Computed values

HSE06 gives tetragonal Al2GaScN4 [P4mm] (P = 2 GPa) a theoretical Eg (direct) of 1.883 eV.

HSE06 gives monoclinic ordered Sr0.2Ca0.8O [C2/m] a theoretical Eg (direct) of 5.477 eV.

TPSS gives rhombohedral Cd3N2 [R-3c] a density of states within about 0.2 eV of the Fermi energy of 0.133 states/eV per atom.

PET-OMAD-S (machine-learned potential) gives tetragonal WTa2 [I4/mmm] (remark: without LO-TO splitting) a top zone-centre optical mode of 171 cm^-1.

r2SCAN+D3(BJ) gives tetragonal GaSr5 [P4/mmm] (at the lattice parameters of Ca5Ga) a theoretical energy band gap of 0.00 eV.

optPBE-vdW predicts that CdZnAlIn3O8 [R3m] (remark: doubtful) has a hole effective mass (harmonic mean over directions) of 1.330 m_0.

r2SCAN predicts that bct Si [I4/mmm] has an atomic volume of 21.2 Å³ per atom. Experimentally, Si (Fd-3m) has a volume of 20.02 Å³/atom (diffraction).

revPBE0 predicts that Hg4SeTe3 [P3m1] has a theoretical Eg (direct) of 0.486 eV.

AM05 predicts that La3ZrO [Pm-3m] has a density of states within about 0.2 eV of the Fermi energy of 1.015 states/eV per atom, a Voigt–Reuss–Hill shear modulus of 32.54 GPa, a VRH Young's modulus of 84.02 GPa, a C11 of 102.9 GPa, a C12 of 49.15 GPa and a C44 of 36.96 GPa.

PBEsol predicts that rhombohedral GaAuS2 [R-3m] has a bulk modulus B0 of 81 GPa.

DD-RSH-CAM predicts that cubic InPtHfLi [F-43m] (at the lattice parameters of LiHfPtAl) has a theoretical Eg (direct) of 2.333 eV.

optB86b-vdW gives MnCoSe2 [P-4m2] (remark: doubtful) a density of states within about 0.2 eV of the Fermi energy of 0.938 states/eV per atom, an avg. Fermi velocity vF of 1.750 10⁵ m/s, a spin polarisation in the vicinity of the Fermi level of -35.40 % and a highest spin moment of any atom of 2.124 μ_B.

PBEsol gives orthorhombic Ni2PdFeB2 [Fmm2] (remark: not the ground state) a density of states within about 0.4 eV of the Fermi energy of 0.770 states/eV per atom, a spin polarisation in the vicinity of the Fermi level of -27.18 % and a highest spin moment of any atom of 1.894 μ_B.

PBEsol predicts that B19 IrMo (under uniaxial strain of -1% in the [001] direction) (remark: without LO-TO splitting) has a top zone-centre optical mode of 234 cm^-1.

SCAN+rVV10 predicts that orthorhombic AuSb2 [Pnnm] (at the lattice parameters of PdSb2) has a theoretical energy band gap of 0.00 eV. When unstrained AuSb2 (Pa-3) is measured, the band gap is 0 eV (a metal, no gap).

LDA gives AlN [P63/mmc] a wavenumber of the lowest-lying optical phonon at the Brillouin zone centre (negative if imaginary) of 208.7 cm^-1.

DD-RSH-CAM predicts that tetragonal GdOH [P4/nmm] has a highest spin moment of any atom of 6.990 μ_B.

r2SCAN predicts that tetragonal Zn2Nb [I4/mmm] has a formation energy per atom of -0.13 eV per atom.

PET-MAD-S 1.6 (machine-learned potential) predicts that trigonal BiHgCsF6 [P312] has a wavenumber of the lowest-lying optical phonon at the Brillouin zone centre (negative if imaginary) of -26.72 cm^-1.

PET-OMat-S (machine-learned potential) predicts that Sc5In [P-62m] has a wavenumber of the lowest-lying optical phonon at the Brillouin zone centre (negative if imaginary) of 99.36 cm^-1.

PET-OMAD-S (machine-learned potential) gives KRbCa2AsSb [P4mm] (remark: without LO-TO splitting) a top zone-centre optical mode of 210 cm^-1.

HSE06 gives WPt2 [Immm] (-1.5% uniaxial strain along [100]) (remark: without LO-TO splitting) a top zone-centre optical mode of 194 cm^-1.

PBEsol+DMFT gives In2SeMoO8 [Cmmm] a largest long-lived d-shell local moment in the paramagnetic state of 0.109 μ_B, a largest equal-time local magnetic moment of any d shell of 1.563 μ_B and an effective mass enhancement of 1.075.

LDA predicts that tetragonal Al2PdSe4 [I-42m] has an atomic volume of 22.8 Å³ per atom.

SevenNet-l3i5 (machine-learned potential) gives rhombohedral Cd5SSe3Te [R3m] an atomic volume of 24.1 Å³ per atom.

r2SCAN predicts that monoclinic Mg3AsBr3 [Pm] has an effective mass of electrons of 0.28 m_0.

PET-OMat-S (machine-learned potential) gives tetragonal GaLa2Si2 [P4/mbm] a wavenumber of the lowest-lying optical phonon at the Brillouin zone centre (negative if imaginary) of 59.16 cm^-1.

PBEsol gives alpha-cristobalite GeO2 ((100) biaxial strain, ε = -1.5%) (remark: without LO-TO splitting) a top zone-centre optical mode of 909 cm^-1. Measurements on unstrained GeO2 (rutile, P42/mnm) find a highest zone-centre phonon of 870 cm⁻¹ (single crystal, B2g, Raman).

HSE06 gives monoclinic NiSiS3 [C2/m] a theoretical Eg (direct) of 2.952 eV and a hole effective mass (harmonic mean over directions) of 1.260 m_0.

HSE06 gives La3ScSe4O4 [C2] (remark: doubtful) an effective mass of electrons of 0.47 m_0.

r2SCAN predicts that LuTiN2 [R-3m] has an intrinsic resistivity at 300 K of 18.8 uOhm cm.

HSE06 gives OsP2 [Pnnm] (on the lattice of OsAs2) a theoretical energy band gap of 1.23 eV. In the lab, OsP2 (Pnnm) shows an optical gap of 1.2 eV (at 300 K, by optical reflectance, on a polycrystal).